1. tetragonal Fe2NiPdAl4 (P4/mmm): r2SCAN+rVV10 net magnetic moment μ 0.11 Bohr magnetons per atom
2. rhombohedral CuTaO3 (R-3c): DFT (r2SCAN) net magnetic moment μ 0.00 Bohr magnetons per atom
3. CrNb5WO4 (P4/mmm): DFT (r2SCAN) net magnetic moment μ 0.00 Bohr magnetons per atom
4. triclinic ZnNiSb2O5 (P1): r2SCAN+U+rVV10 net magnetic moment μ 0.00 Bohr magnetons per atom
5. Heusler Co2ZrSn (Fm-3m): DFT (r2SCAN) net magnetic moment μ 0.50 Bohr magnetons per atom; vs experimental value: saturation moment per atom = 0.45 μB (polycrystal, SQUID magnetometry)
6. monoclinic Cr(BF4)F2 (P2/c): r2SCAN+U net magnetic moment μ 0.00 Bohr magnetons per atom
7. Cr3Al3C (Fd-3m): DFT (PBEsol) (remark: the magnetic order is undecided) net magnetic moment μ 0.00 Bohr magnetons per atom
8. tetragonal Cu4AuPO4 (P4/nmm): r2SCAN+rVV10 net magnetic moment μ 0.00 Bohr magnetons per atom
9. monoclinic Ir2Si3 (C2/c): DFT (r2SCAN) net magnetic moment μ 0.00 Bohr magnetons per atom
10. triclinic Ba2CuTaTe5 (P1): DFT (r2SCAN) net magnetic moment μ 0.00 Bohr magnetons per atom
11. trigonal Rb3Y(AsO4)2 (P-3m1): DFT (r2SCAN) net magnetic moment μ 0.00 Bohr magnetons per atom
12. monoclinic ordered Rb0.5Li0.5FeO2 (P2_1): r2SCAN+U net magnetic moment μ 0.00 Bohr magnetons per atom
13. MgB2O4 (P-42m): DFT (r2SCAN) net magnetic moment μ 0.00 Bohr magnetons per atom
14. Cu5AlO4 (C2): DFT (r2SCAN) net magnetic moment μ 0.00 Bohr magnetons per atom
15. orthorhombic Co3AsP (Pmm2): r2SCAN+rVV10 net magnetic moment μ 0.00 Bohr magnetons per atom
16. monoclinic Y2Si5 (Cm): DFT (r2SCAN) net magnetic moment μ 0.00 Bohr magnetons per atom